Crystal  Space group  Method  Remark  Result  measured
KBaB5O9  P21/c  BEEF-vdW  -  a-axis length 6.767 Å; b lattice parameter 14.767 Å; lattice constant c 8.592 Å; lattice angle β 104.65 degrees  -
K3Cr2P3S12  P21/c  vdW-DF3-opt2  it relaxed far from the starting structure  a-axis length 9.644 Å; b lattice parameter 11.840 Å; lattice constant c 19.296 Å; lattice angle β 113.68 degrees  -
Tm2S3  Ia-3  r2SCANh  -  a-axis length 12.479 Å  a = 12.449 Å (θ, Mn2O3 type)
Zn2P2S6  C2/m  vdW-DF-cx  -  a-axis length 5.931 Å; b lattice parameter 10.274 Å; lattice constant c 6.705 Å; lattice angle β 106.99 degrees  a = 5.97 Å (on the paper's own axes)
monazite-type SrSeO4  -  DFT-r2SCAN  -  a-axis length 6.874 Å; b lattice parameter 7.360 Å; lattice constant c 8.667 Å; lattice angle β 127.00 degrees  b = 7.34 Å (single crystal, single-crystal X-ray diffraction, on the paper's own axes)
cubic BSb  -  vdW-DF3-opt2  -  a-axis length 5.251 Å  -
Na5Al3F14  P4/mnc  r2SCAN-L  -  a-axis length 6.954 Å; lattice constant c 10.360 Å  a = 7.014, c = 10.402 Å (diffraction)
L12 ScAl3  Pm-3m  r2SCAN+D3  -  a-axis length 4.061 Å  a = 4.1 Å (Cu3Au type)
CsCu2I3  Cmcm  LAK  -  a-axis length 10.357 Å; b lattice parameter 13.421 Å; lattice constant c 6.344 Å  a = 10.505, b = 13.147, c = 6.072 Å (diffraction, on the paper's own axes)
Ca3Cr2Si3O12  Ia-3d  optB86b-vdW  -  a-axis length 12.022 Å  a = 11.999 Å (garnet, 299 K, X-ray diffraction)
Y5Pb3  P63/mcm  MS2  -  a-axis length 8.997 Å; lattice constant c 6.603 Å  -
LiN3  C2/m  AM05  -  a-axis length 5.635 Å; b lattice parameter 3.350 Å; lattice constant c 4.957 Å; lattice angle β 107.10 degrees  a = 5.627, b = 3.319, c = 4.979 Å (on the paper's own axes)
InGaO3 II  -  DFT-r2SCAN  -  a-axis length 3.324 Å; lattice constant c 12.059 Å  a = 3.31, c = 12.039 Å (diffraction)
Rh  Fm-3m  revPBE  -  a-axis length 3.846 Å  a = 3.803 Å (296 K, X-ray diffraction)
rhombohedral TiF3  -  vdW-DF2  -  a-axis length 5.637 Å; lattice constant c 13.812 Å  a = 5.434, c = 13.642 Å (diffraction)
double perovskite Ca3WO6  -  DFT-PBE  -  a-axis length 5.569 Å; b lattice parameter 5.851 Å; lattice constant c 9.789 Å; lattice angle β 124.47 degrees  a = 5.54, b = 5.79 Å (powder XRD, on the paper's own axes)
TmPt2  Fd-3m  OFR2  -  a-axis length 7.549 Å  a = 7.556 Å (diffraction)
Ru3Sn7  Im-3m  OFR2  -  a-axis length 9.354 Å  a = 9.351 Å (Ir3Sn7 type (D8f))
red bronze KMo3O9  C2/m  r2SCAN+rVV10  -  a-axis length 14.118 Å; b lattice parameter 7.659 Å; lattice constant c 6.361 Å; lattice angle β 92.35 degrees  -
m-LaVO4  -  rVV10  -  a-axis length 6.789 Å; b lattice parameter 7.340 Å; lattice constant c 8.464 Å; lattice angle β 125.92 degrees  b = 7.276, c = 6.724 Å (monoclinic monazite, 300 K, P21/n setting, powder XRD, on the paper's own axes)
ThCr2Si2-type BaPd2As2  -  DFT-PBEsol  -  a-axis length 4.447 Å; lattice constant c 10.389 Å  a = 4.486, c = 10.315 Å (high-temperature form, ThCr2Si2 type)
rutile SnO2  P42/mnm  DFT-r2SCAN  -  a-axis length 4.760 Å; lattice constant c 3.201 Å  a = 4.737, c = 3.201 Å (diffraction)
rock-salt ThC  Fm-3m  r2SCAN+D4  -  a-axis length 5.350 Å  a = 5.342 Å (B1 (NaCl))
CsErZnTe3  Cmcm  PBE0  -  a-axis length 4.401 Å; b lattice parameter 17.194 Å; lattice constant c 11.626 Å  a = 4.36, b = 16.706, c = 11.534 Å (153 K, diffraction, on the paper's own axes)